Computed values

1. PdNb₂Ta₈ (C2/m, no. 12), +1.6% axial strain in the [010] direction: DFT (r2SCAN) lattice constant a 16.54 Å, lattice constant b 3.370 Å, lattice constant c 7.282 Å, density 14.75 g/cm³, mean distance to the nearest neighbour 2.838 Å, shortest distance from Nb to its first shell of neighbours 2.843 Å
2. InRhU (P-62m, no. 189), under biaxial strain of +0.5% in the (0001) plane: DFT-PBEsol lattice constant a 7.156 Å, lattice constant c 4.081 Å, density 12.55 g/cm³, mean distance to the nearest neighbour 2.798 Å, shortest distance from U to its first shell of neighbours 2.962 Å, longest distance from U to its first shell of neighbours 3.308 Å
3. Al₃Zr₅C (P6₃/mcm, no. 193): DFT (r2SCAN) lattice constant a 8.311 Å, lattice constant c 5.635 Å, density 5.410 g/cm³, mean distance to the nearest neighbour 2.625 Å
4. Zr3Pd4Sb4 (I-42m): DFT (r2SCAN) lattice constant a 6.349 Å, lattice constant c 12.52 Å, density 7.808 g/cm³, mean distance to the nearest neighbour 2.713 Å
5. W₂Si₃C₅ (Imm2, no. 44), +1.5% axial strain in the [010] direction: DFT (r2SCAN) lattice constant a 3.163 Å, lattice constant b 15.72 Å, lattice constant c 4.664 Å, density 7.332 g/cm³, mean distance to the nearest neighbour 1.927 Å, shortest distance from C to its first shell of neighbours 1.902 Å
6. SnGeSi₃ (C2/m, no. 12): DFT (r2SCAN) lattice constant a 13.29 Å, lattice constant b 4.035 Å, lattice constant c 9.878 Å, density 3.952 g/cm³, mean distance to the nearest neighbour 2.405 Å, β of the conventional cell 119.0 °
7. alpha-SnWO₄: hybrid DFT (HSE06) lattice constant a 5.636 Å, lattice constant b 11.73 Å, lattice constant c 5.028 Å, density 7.323 g/cm³, mean distance to the nearest neighbour 1.890 Å, shortest distance from W to its first shell of neighbours 1.794 Å; vs observed: a = 5.627, b = 11.649, c = 4.997 Å (diffraction, on the paper's own axes)
8. ZnHgMg₂S₄ (P3m1, no. 156): hybrid DFT (HSE06) lattice constant a 4.007 Å, lattice constant c 13.10 Å, density 4.038 g/cm³, mean distance to the nearest neighbour 2.428 Å
9. Cd₅MgS₄Te₂ (P3m1, no. 156): DFT (r2SCAN) lattice constant a 4.310 Å, lattice constant c 21.00 Å, density 4.768 g/cm³, mean distance to the nearest neighbour 2.587 Å
10. AgI₃ (R-3m, no. 166): DFT (r2SCAN) lattice constant a 4.512 Å, lattice constant c 27.05 Å, density 5.103 g/cm³, mean distance to the nearest neighbour 2.966 Å, shortest distance from I to its first shell of neighbours 2.942 Å, longest distance from I to its first shell of neighbours 3.040 Å
11. Pb₄Ni₃Pt₂ (P3m1, no. 156), under biaxial strain of -0.75% in the (0001) plane: DFT (r2SCAN) lattice constant a 4.292 Å, lattice constant c 10.62 Å, density 13.68 g/cm³, mean distance to the nearest neighbour 2.638 Å, shortest distance from Pb to its first shell of neighbours 2.485 Å, longest distance from Pb to its first shell of neighbours 2.914 Å
12. MoWS₃Se, 2D sheet, uniaxial ΔL/L0 = +1% along the in-plane direction orthogonal to a shortest lattice vector: hybrid DFT (HSE06) lattice constant a 3.179 Å, lattice constant b 5.571 Å, mean distance to the nearest neighbour 2.414 Å, height between the outermost atoms 3.247 Å, shortest distance from W to its first shell of neighbours 2.395 Å, longest distance from W to its first shell of neighbours 2.523 Å